Formula	Symmetry	System	experiment	Theory	Remark	Cell volume per atom [Å³/atom]
ordered Sn0.125Ge0.125Si0.75	R3m	-	-	PET-MAD-S 1.6 (machine-learned potential)	-	22
δ′-dititanium nitride	-	+0.75% biaxial strain in the (001) plane	unstrained Ti2N (I41/amd): volume = 12.58 Å³/atom (diffraction)	PET-MAD-S 1.6 (machine-learned potential)	-	13
Na3LiZn2S4	Imm2	-	-	LDA	-	19
ThFe4Al8	I4/mmm	-	-	GGA-PBEsol	-	15
PdPb2	I4/mcm	at 1.5 GPa	PdPb2 (I4/mcm) at ambient pressure: volume = 22.95 Å³/atom (diffraction)	EAM (force field)	doubtful: it relaxed to a cell whose proportions differ from the given one's by over 8%	24
WMoO6	P4cc	+2% biaxial strain in the (110) plane	-	PET-OMat-S (machine-learned potential)	-	15
La2YAl3O9	P-3m1	-	-	SevenNet-l3i5 (machine-learned potential)	-	11
PtZnSeTe	P4/mmm	+2.4% uniaxial strain along [110]	-	r²SCAN	-	21
HfTiZr2O8	I-42m	-	-	GGA-PBEsol	-	11
ordered HgS0.75Te0.25	P-4m2	P-4m2 order	-	GGA-PBEsol	-	28
Ga2AlP2Sb	P3m1	-	-	PET-OMat-S (machine-learned potential)	-	24
WMo2N3	P-6m2	+1% biaxial strain in the (11-20) plane	-	GGA-PBEsol	-	10
K2VBiO6	P4/mmm	at 4 GPa	-	GGA-PBEsol	-	13
cobalt monosilicide	Fm-3m	-	-	GFN1-xTB (tight binding)	-	13
Mo3Ni2Al4	C222	-	-	GGA-PBEsol	-	14
Ba2ScTaO6	Amm2	-0.5% uniaxial strain along [010]	-	GGA-PBE	-	14